Calculated properties

F6 H1 Hf1 Na1 [P1] by PBEsol (remark: without LO-TO splitting) -> top zone-centre optical mode 1700 cm⁻¹
Tl2SnPbBr6 [R3] by SevenNet-l3i5 (machine-learned potential) (remark: without LO-TO splitting) -> top zone-centre optical mode 137 cm⁻¹
Ga3AlN2As2 [Cm] by PET-OMAD-S (machine-learned potential) (remark: without LO-TO splitting) -> top zone-centre optical mode 533 cm⁻¹
Al2 As1 In2 P3 [P3m1] by PBEsol (remark: without LO-TO splitting) -> top zone-centre optical mode 429 cm⁻¹
ordered CdS₀.₅Se₀.₅ [I4₁/amd], pressure: 2 GPa by PBEsol (remark: without LO-TO splitting) -> top zone-centre optical mode 251 cm⁻¹
Ag2 In1 Sn1 [Amm2] by PBEsol (remark: without LO-TO splitting) -> top zone-centre optical mode 155 cm⁻¹
Br5 Cl1 Mg1 Pb2 [Cm] by PET-OMat-S (machine-learned potential) (remark: without LO-TO splitting) -> top zone-centre optical mode 277 cm⁻¹
Co2Zn2Ge [P-3m1], -2.4% uniaxial strain along [11-20], other dimensions held by r2SCAN (remark: without LO-TO splitting) -> top zone-centre optical mode 317 cm⁻¹
Mg3 S4 Sn1 [P4/mmm], shear strain of +3.6% between the [100] and [001] directions by CHGNet 0.3.0 (machine-learned potential) (remark: without LO-TO splitting) -> top zone-centre optical mode 280 cm⁻¹
Co1 Ni1 O2 [R3̄m] by r2SCAN (remark: without LO-TO splitting) -> top zone-centre optical mode 754 cm⁻¹
Hf1 Ir1 Sn1 [F4̄3m] by HSE06 (remark: without LO-TO splitting) -> top zone-centre optical mode 157 cm⁻¹
ordered Cd₀.₆Hg₀.₄Se [R3m], +0.5% (101̄0) biaxial strain by Stillinger-Weber (force field) (remark: without LO-TO splitting) -> top zone-centre optical mode 253 cm⁻¹
Cu1 La1 Pd1 Zn1 [R3m], -1.2% (112̄0) biaxial strain by PET-OMat-S (machine-learned potential) (remark: without LO-TO splitting) -> top zone-centre optical mode 199 cm⁻¹
Ga2 N4 Sn1 Zn1 [I4̄] by PET-OMAD-S (machine-learned potential) (remark: without LO-TO splitting) -> top zone-centre optical mode 641 cm⁻¹
Cd1 In1 Ir1 Rh1 [F4̄3m] by r2SCAN (remark: without LO-TO splitting) -> top zone-centre optical mode 184 cm⁻¹
Au2 S4 Si1 Zn1 [Pmn2₁] by PBEsol (remark: without LO-TO splitting) -> top zone-centre optical mode 514 cm⁻¹
Ga4BAs5 [I-4m2], +2% uniaxial strain along [100] by GFN1-xTB (tight binding) (remark: without LO-TO splitting) -> top zone-centre optical mode 509 cm⁻¹
Ge1 O8 Si1 Zr2 [I4̄m2], +1% (110) biaxial strain by PBEsol (remark: without LO-TO splitting) -> top zone-centre optical mode 942 cm⁻¹
Ga4AsSb3 [R3m] by PBEsol (remark: without LO-TO splitting) -> top zone-centre optical mode 247 cm⁻¹
Ba1 In2 O4 [Fd3̄m], pressure: 3 GPa by r2SCAN (remark: without LO-TO splitting) -> top zone-centre optical mode 614 cm⁻¹
Cu1 Pd1 Sn2 [Fm3̄m] by PET-OMAD-S (machine-learned potential) (remark: without LO-TO splitting) -> top zone-centre optical mode 117 cm⁻¹
Ag1 Hf1 Zn2 [F4̄3m] by PET-OMat-S (machine-learned potential) (remark: without LO-TO splitting) -> top zone-centre optical mode 162 cm⁻¹
Cu2ZnSnSe4 [I-42m], -2.4% uniaxial strain along [110] by PET-OMAD-S (machine-learned potential) (remark: without LO-TO splitting) -> top zone-centre optical mode 225 cm⁻¹ [experimental value: unstrained Cu2ZnSnSe4 (I-4): highest zone-centre phonon = 236 cm⁻¹ (powder, Raman)]
O1 Sc4 [Pm3̄m] by PBEsol (remark: without LO-TO splitting) -> top zone-centre optical mode 344 cm⁻¹